Computed values

Q: What does HSE give for SnSiGe₂ (P4̄m2, No. 115)?
A: The computed widest gap in the density of states around E_F is 0.568 eV and the computed HOMO-LUMO gap is 0.568 eV.

Task: estimate the HSE result for a P(Te) center (2-fold site) in Ga₂Te₃ (I4₁md, No. 109) (site fraction 1/18).
Answer: computed widest gap in the density of states around E_F 0.716 eV, computed HOMO-LUMO gap 0.716 eV, total magnetic moment per cell 1 μB and max. atomic spin moment m_s 0.480 μB
In the lab, undoped Ga2Te3 (sphalerite type, F-43m) shows a band gap of 1.1 eV.

Task: estimate the r²SCAN+D3(BJ) result for a Cl(O) center in Ba₂MgB₂O₆ (R3̄m, No. 166) (site fraction 1/24).
Answer: computed widest gap in the density of states around E_F 2.925 eV and computed HOMO-LUMO gap 2.104 eV

Task: estimate the r²SCAN0 result for a Cr(In) center in InGaZnO₄ (R3m, No. 160) (site fraction 1/4).
Answer: computed widest gap in the density of states around E_F 4.439 eV, computed HOMO-LUMO gap 4.439 eV, total magnetic moment per cell 3 μB and max. atomic spin moment m_s 2.694 μB
In the lab, undoped InGaZnO4 (phase not stated) shows a band gap of 3.4 eV.

Task: estimate the HSE result for a Ge(As) center (6-fold site) in BaAs₂O₆ (C2/c, No. 15) (site fraction 1/8) (remark: doubtful: a hybrid seldom loses a moment, so this one has probably kept a false state from its start).
Answer: computed widest gap in the density of states around E_F 4.761 eV, computed HOMO-LUMO gap 0.000 eV, total magnetic moment per cell 0.000 μB and max. atomic spin moment m_s 0.122 μB

Q: What does DD-RSH-CAM give for a V(H)× center in LiH₂AsOF₆ (Imma, No. 74) (44-site supercell) (remark: doubtful)?
A: The computed widest gap in the density of states around E_F is 10.44 eV.

Q: What does LDA (VWN) give for an As(Te) center in Ag₂TeI₄ (I4/m, No. 87) (site fraction 1/4) (remark: doubtful)?
A: The computed widest gap in the density of states around E_F is 0.943 eV.

Q: What does HSE give for a Liᵢ× center in Pb₇Se₂Te₅ (P1̄, No. 2) (28-site supercell)?
A: The computed widest gap in the density of states around E_F is 0.879 eV and the computed HOMO-LUMO gap is 0.000 eV.

Task: estimate the HSE result for a V(Se)× center (site 3 of 3) in Zn₄SSe₃ (P3m1, No. 156) (32-site supercell).
Answer: computed widest gap in the density of states around E_F 2.182 eV and computed HOMO-LUMO gap 2.182 eV

Task: estimate the HSE06+D3(BJ) result for a V(Te)× center in ScTeI (P3m1, No. 156) (27-site supercell).
Answer: computed widest gap in the density of states around E_F 0.955 eV, computed HOMO-LUMO gap 0.000 eV, total magnetic moment per cell 2 μB and max. atomic spin moment m_s 0.257 μB

Task: estimate the HSE12s result for ferroelectric LiNbO₃.
Answer: computed widest gap in the density of states around E_F 5.293 eV and computed HOMO-LUMO gap 5.293 eV
As measured, LiNbO3 (R3c) has an optical gap of 3.81 eV (optical absorption).

Q: What does r²SCAN give for TeO₂ (C2/c, No. 15)?
A: The computed widest gap in the density of states around E_F is 3.045 eV and the computed HOMO-LUMO gap is 3.045 eV.
Experiment gives TeO2 (amorphous) an optical gap of 3.79 eV (UV optical absorption).

Q: What does HSE give for an As(S) center in Cu₂SnSSe₂ (Cm, No. 8) (site fraction 1/6)?
A: The computed widest gap in the density of states around E_F is 0.280 eV and the computed HOMO-LUMO gap is 0.000 eV.

Q: What does SOGGA11 give for a H(O) center (2-fold site) in In₂Ti₂O₇ (C2/m, No. 12) (site fraction 1/21)?
A: The computed widest gap in the density of states around E_F is 3.387 eV and the computed HOMO-LUMO gap is 0.000 eV.

Task: estimate the HSEsol result for Zn₄S₃Se (R3m, No. 160).
Answer: computed widest gap in the density of states around E_F 2.600 eV and computed HOMO-LUMO gap 2.600 eV

Task: estimate the GGA-PBEsol result for an Ac(K)× center in KAcSeTe (R3m, No. 160) (28-site supercell).
Answer: computed widest gap in the density of states around E_F 1.622 eV and computed HOMO-LUMO gap 0.000 eV

Task: estimate the HSE result for an Al(Sn) center in Mg₂SnZnO₄ (Pm, No. 6) (site fraction 1/4).
Answer: computed widest gap in the density of states around E_F 2.466 eV and computed HOMO-LUMO gap 0.000 eV

Q: What does DFT-LDA give for Ba2CaPd3O6 (Fmmm)?
A: The computed widest gap in the density of states around E_F is 1.330 eV and the computed HOMO-LUMO gap is 1.330 eV.

Task: estimate the HSE result for a Hf(Sr) center in double perovskite Sr₂AlTaO₆ (Fm3̄m, No. 225) (site fraction 1/8).
Answer: computed widest gap in the density of states around E_F 3.610 eV and computed HOMO-LUMO gap 1.615 eV

Task: estimate the AM05 result for trigonal silver fulminate (AgNCO) (R-3).
Answer: computed widest gap in the density of states around E_F 3.002 eV and computed HOMO-LUMO gap 3.002 eV

Task: estimate the HSE result for BaThP₂O₈ (C2/c, No. 15).
Answer: computed widest gap in the density of states around E_F 7.540 eV and computed HOMO-LUMO gap 7.540 eV

Q: What does GGA-PBEsol give for a S(P) center (next to 4 In) in In₄GaP₄As (I4̄m2, No. 119) (site fraction 1/12) (remark: doubtful: it relaxed to a cell whose proportions differ from the given one's by over 8%)?
A: The computed widest gap in the density of states around E_F is 0.316 eV and the computed HOMO-LUMO gap is 0.000 eV.

Task: estimate the optB88-vdW result for a Sb(Te) center (site 1 of 3) in MgCd₅Te₆ (P4̄m2, No. 115) (site fraction 1/12).
Answer: computed widest gap in the density of states around E_F 0.586 eV and computed HOMO-LUMO gap 0.000 eV

Task: estimate the HSE result for an Oᵢ× center in MgCd₃Sn₂O₈ (Pm, No. 6) (56-site supercell).
Answer: computed widest gap in the density of states around E_F 2.426 eV and computed HOMO-LUMO gap 2.426 eV